crystal & space group & case & theory & remark & result & measured \\
\hline
Ga7P2As4Sb & #160 & - & r2SCAN & doubtful: the gap is so narrow that the bands may be inverted & electron band mass 0.09 m₀ & - \\
VMoWS4 & Cm & - & OFR2 & not the ground state; doubtful: it includes the strain energy of another functional's geometry & ΔHf -0.84 eV/atom & - \\
SrCaAu2Al2 & #164 & - & PBEsol & - & product of resistivity and electron mean free path in the ab plane 11.43 10⁻¹⁶ Ω m²; ρ0λ along c 22.77 10⁻¹⁶ Ω m²; Poisson's ratio from the Hill-averaged bulk and shear moduli 0.308; polycrystalline longitudinal sound velocity 3.676 km/s; transverse elastic wave velocity in the polycrystal 1.937 km/s; Debye temperature from elastic constants 227.1 K & - \\
CaAg3Si2 & #65 & - & PET-OMAD-S (machine-learned potential) & - & ΔHf -0.16 eV/atom & - \\
Rb3TeF & Pm-3m & +1% biaxial strain in the (001) plane & LDA & - & lowest Γ-point phonon frequency excluding acoustic modes (imaginary reported as negative) 48.94 cm-1 & - \\
B2 MnPd & - & biaxial ε∥ = +2%, (110) plane & PET-OMat-S (machine-learned potential) & not the ground state; without LO-TO splitting & highest optical phonon frequency at Γ 197 cm-1 & - \\
MgCd2Te3 & #156 & - & PBEsol & - & cell volume per atom 33.9 Å³/atom & - \\
CoCu8 & I4/mmm & - & HSE06 & - & N(E) within ~0.2 eV of EF 0.258 states/eV per atom; spin polarization near EF -7.43 %; largest atomic spin magnetic moment 2.001 μB & - \\
YNi4Si & #65 & - & PET-OMat-S (machine-learned potential) & - & cell volume per atom 13.6 Å³/atom & - \\
Sc2AsSe & #12 & - & HSE06 & - & N(E) within ~0.4 eV of EF 0.332 states/eV per atom & - \\
Au2HgSiTe4 & I-42m & - & PBEsol & - & cell volume per atom 30.2 Å³/atom & - \\
LaAg2Si2 & #69 & - & HSE06 & - & cell volume per atom 19.8 Å³/atom & LaAg2Si2 (I4/mmm): volume = 19.63 Å³/atom (diffraction) \\
Pd2PtAu & P4/mmm & - & optB86b-vdW & - & lowest Γ-point phonon frequency excluding acoustic modes (imaginary reported as negative) 73.20 cm-1 & - \\
YZn3As3 & #194 & - & r2SCAN & - & ΔHf -0.69 eV/atom & - \\
MoCd4 & #229 & lattice fixed to that of MoIn4 & TM & - & calculated Eg 0.00 eV & - \\
Sn3S2Se & #71 & lattice fixed to that of Pb3S2Se & r2SCAN & without LO-TO splitting & highest optical phonon frequency at Γ 168 cm-1 & - \\
AgY2ScC & #123 & - & PET-MAD-S 1.6 (machine-learned potential) & - & Hill-averaged shear modulus GH 49.86 GPa; Hill Young's modulus EH 124.1 GPa; single-crystal elastic constant C11 162.6 GPa; single-crystal elastic constant C12 25.80 GPa; single-crystal elastic constant C13 41.81 GPa; single-crystal elastic constant C33 189.2 GPa & - \\
Ca3GaN3 & #123 & - & PET-MAD-S 1.6 (machine-learned potential) & - & cell volume per atom 16.3 Å³/atom & - \\
AlB2P3 & #156 & - & LDA (VWN) & doubtful: the gap is so narrow that the bands may be crossed or inverted & calculated Eg 0.07 eV & - \\
MgCdO2 & I-42d & - & PET-OMAD-S (machine-learned potential) & - & cell volume per atom 13.9 Å³/atom & - \\
Cd4HgTe5 & #82 & - & PBEsol & - & electron band mass 0.03 m₀ & - \\
Hg4STe2Se & #8 & - & r2SCAN & - & volumetric mass density 7.703 g/cc; mean nearest-neighbor separation 2.680 Å; lattice parameter along the a axis 16.52 Å; lattice parameter b 4.473 Å; unit cell dimension c 7.702 Å; conventional-cell β 117.7 degrees & - \\
Li5NCl2 & #71 & lattice fixed to that of Li5NBr2 & WC & - & calculated minimum direct band gap 2.196 eV & - \\
Ga2AsSb & #156 & under uniaxial strain of -1.2% in the [11-20] direction & LDA & - & E_strain 1.008 meV per atom; σ (uniaxial, tension positive) -1.153 GPa & - \\
Ga4AlAsP4 & #160 & - & PET-OMAD-S (machine-learned potential) & - & Hill-averaged shear modulus GH 43.15 GPa; Hill Young's modulus EH 108.9 GPa; single-crystal elastic constant C11 142.5 GPa; single-crystal elastic constant C12 48.15 GPa; single-crystal elastic constant C13 38.05 GPa; single-crystal elastic constant C33 151.6 GPa & - \\
LaYMo2N6 & Pm & - & PET-OMAD-S (machine-learned potential) & doubtful: the cell is unstable against strain in DFT & Hill-averaged shear modulus GH 44.91 GPa; Hill Young's modulus EH 117.9 GPa; Poisson's ratio from the Hill-averaged bulk and shear moduli 0.312; polycrystalline longitudinal sound velocity 5.584 km/s; transverse elastic wave velocity in the polycrystal 2.917 km/s; Debye temperature from elastic constants 386.8 K & - \\
XeF2 & #139 & - & revPBE0 & - & calculated Eg 5.64 eV & - \\
ZnSeO4 & #88 & - & rVV10 & - & ΔHf -0.93 eV/atom & ZnSeO4 (phase not stated): formation enthalpy = -664.73 kJ/mol, or -1.1482 eV/atom (298.15 K, solution calorimetry) \\
Sn2ReMoS8 & #156 & - & optB88-vdW & - & ΔHf -0.40 eV/atom & - \\
Hg2SeTe & R3m & +1.5% biaxial strain in the (11-20) plane & r2SCAN & - & εzz (z normal to the (11-20) plane) -1.446 % & - \\
SrMgS2O8 & #148 & biaxial ε∥ = +1.5%, (0001) plane & r2SCAN & without LO-TO splitting & highest optical phonon frequency at Γ 1175 cm-1 & - \\
Mg3ZnGe2O8 & #164 & - & PBEsol & - & K0 120 GPa & - \\